Simulation summary

compound	symmetry	case	functional	remark	result	expt.
Ti3Mn3InP	Amm2	-	PET-OMat-S (machine-learned potential)	without LO-TO splitting	top optical phonon 383 cm⁻¹	-
Mn2SeTe	P3m1	-	PET-OMat-S (machine-learned potential)	not the ground state	volume 29 Å³ per atom	-
Li2Sn	Fm-3m	on the lattice of Mg2Sn	r²SCAN	-	density of states within about 0.2 eV of the Fermi level 0.697 states/eV per atom; mean Fermi velocity 6.224 10⁵ m/s	-
CeZr3	Pm-3m	-	revPBE	-	density of states at the Fermi level 1.950 states/eV per atom; mean Fermi velocity 2.998 10⁵ m/s	-
HgZnSe2	P-3m1	-	PBEsol+D3(BJ)	-	lowest optical phonon at the zone centre (negative if imaginary) 10.93 cm⁻¹	-
CsGeClI2	P4/mmm	-	rev-vdW-DF2	-	bulk modulus 23 GPa	-
NaSr2LaTi4O12	P-42m	-1.6% biaxial strain in the (001) plane	GGA-PBE	-	calculated smallest direct gap 1.903 eV	-
Co2SbAsS2	P21	-0.8% biaxial strain in the (001) plane	PET-MAD-S 1.6 (machine-learned potential)	-	energy relative to the unstrained cell 1.773 meV/atom; mean in-plane stress, positive in tension -2.352 GPa	-
MnTiCl6	-	sheet, +1.2% biaxial strain in its plane	GGA-PBEsol	-	electron affinity 5.6 eV	-
Cd2SSe	P4/mmm	+0.8% uniaxial strain along [001]	PBEsol+SOC	without LO-TO splitting	top optical phonon 193 cm⁻¹	-
HfTiO4	Pmmm	-	GGA-PBE	doubtful	mean electron mass 1.01 electron masses	-
Hf3VO8	C2/m	+3% uniaxial strain along [010]	GGA-PBEsol	-	largest spin moment on one atom 0.799 μB; energy relative to the unstrained cell 9.588 meV/atom; uniaxial stress, positive in tension 8.764 GPa	-
WMoSe4	P-3m1	at 3 GPa	GFN1-xTB (tight binding)	-	hole mass (harmonic mean over directions) 0.684 m_e	-
TaW2MoS8	Pmm2	+2.25% shear strain between [100] and [001]	r2SCAN+D3(BJ)	-	calculated band gap 0.0 eV	-
AuSn3	Pm-3m	-	PET-OMAD-S (machine-learned potential)	-	lowest optical phonon at the zone centre (negative if imaginary) -26.20 cm⁻¹	-
HfZr3O8	C2/c	-	GGA-PBEsol	-	energy relative to the P-4m2 order -0.169 meV/atom	-
NiS	Cmc21	-	PET-OMat-S (machine-learned potential)	-	volume 16 Å³ per atom	NiS (R3m): volume = 14.02 Å³/atom (diffraction)
Hf2N	P42/mnm	+2.4% biaxial strain in the (110) plane, other dimensions held	GGA-PBEsol	-	mean distance to the nearest neighbour 2.237 Å; shortest distance from N to its first shell of neighbours 2.217 Å; longest distance from N to its first shell of neighbours 2.275 Å	-
2H-Ag	-	-	DFT-LDA	-	density of states within about 0.2 eV of the Fermi level 0.276 states/eV per atom; mean Fermi velocity 13.41 10⁵ m/s; energy relative to the fcc structure 5.12 meV/atom	-
GeSi2O6	C222	+1.6% uniaxial strain along [001]	PBE+D3(BJ)	-	volume 15 Å³ per atom	-
SnCdSe2	-	free-standing 2D crystal, on the lattice of SnHgSe2	HSE06@PBE	doubtful	ionization potential 5.9 eV	-
CaSrTi2O6	Pmm2	-	PBEsol0	-	calculated smallest direct gap 4.644 eV	-
BiP3Se2Te4	Imm2	-	BLYP	doubtful: it includes the strain energy of another functional's geometry	energy of formation 0.4 eV per atom	-
GaAlO3	P21	+1.5% uniaxial strain along [100]	GGA-PBE	-	mean electron mass 0.41 electron masses	-